Calculated properties

formula & space group & system & experimental value & functional & remark & V/N [A^3/atom] \\
\hline
SnSi7 & P3m1 & +1.2% uniaxial strain along [0001] & - & GFN1-xTB (tight binding) & - & 23 \\
fcc lithium metal & - & - & volume 21.35 Å³/atom (diffraction) & BLYP & doubtful: the k-mesh, or the interpolation on it, may be too coarse & 19 \\
L12 Au3Ni & Pm-3m & - & - & SevenNet-0 (machine-learned potential) & - & 16 \\
indium aluminum antimonide (In$_{3}$AlSb$_{4}$) & R3m & - & - & GGA-PBE & - & 35 \\
CsSb$_{2}$Se$_{4}$ & P$\bar{1}$ & +2% isotropic strain within the (001) plane & - & GGA-PBEsol & - & 31 \\
In3PNSb & Imm2 & - & - & GGA-PBE & - & 25 \\
Al2SeS & R3m & R3m order with 0% unlike pairs & - & PET-OMAD-S+D3(BJ) (machine-learned potential) & - & 22 \\
gallium aluminum phosphide (GaAlP$_{2}$) & P3m1 & under uniaxial strain of -1.5% in the [11$\bar{2}$0] direction & - & GFN1-xTB (tight binding) & - & 22 \\
titanium aluminum carbide 312 MAX phase & - & +0.75% isotropic strain within the (0001) plane & - & PET-OMat-S (machine-learned potential) & - & 13 \\
BaPbO3 & Imma & -1% uniaxial strain along [100] & unstrained BaPbO3 (Imma): volume 15.44 Å³/atom (diffraction) & PET-OMat-S+D3(BJ) (machine-learned potential) & - & 16 \\
SiGe & R-3m & +1% biaxial strain in the (0001) plane & - & GFN1-xTB (tight binding) & - & 23 \\
AsAuLi$_{2}$Te$_{4}$ & P$\bar{4}$2m & - & - & SevenNet-0 (machine-learned potential) & - & 31 \\
In3PAs2 & P63mc & - & - & PET-OMat-S (machine-learned potential) & - & 29 \\
indium gallium scandium nitride (InGaScN$_{3}$) & I4mm & - & - & GGA-PBE & - & 12 \\
rhombohedral antimony & R$\bar{3}$m & +1% isotropic strain within the (0001) plane & unstrained Sb (R-3m): volume 30.21 Å³/atom (299 K, diffraction) & GGA-PBEsol & - & 30 \\
scandium indium nitride (Sc$_{4}$InN$_{5}$) & R$\bar{3}$m & -2% isotropic strain within the (0001) plane & - & LDA & - & 11 \\
copper cobalt bismuth oxide (CuCo$_{2}$BiO$_{4}$) & C2/m & at 20 GPa & - & LDA & - & 10 \\
CdS$_{3}$SeZn$_{3}$ & Cm & +0.8% isotropic strain within the (001) plane & - & PET-MAD-S 1.6 (machine-learned potential) & - & 22 \\
GeO & Cmc21 & at 1 GPa & - & LDA & - & 13 \\
terbium arsenide & Fm$\bar{3}$m & -2.25% isotropic strain within the (001) plane & unstrained TbAs (Fm-3m): volume 24.69 Å³/atom (diffraction) & SevenNet-0 (machine-learned potential) & - & 24 \\
Ti-Ta-Al compound Ti$_{2}$TaAl$_{3}$ & Pmmm & +3% isotropic strain within the (100) plane & - & GGA-PBE & - & 17 \\
A15 trichromium silicide & - & - & volume 11.81 Å³/atom (diffraction) & LDA & - & 11 \\
tungsten(VI) oxide & P4/nmm & - & volume 13.83 Å³/atom (diffraction) & MACE-MPA-0 (machine-learned potential) & - & 14 \\
SSe$_{2}$Sn$_{3}$ & P$\bar{3}$m1 & - & - & GGA-PBEsol & - & 23 \\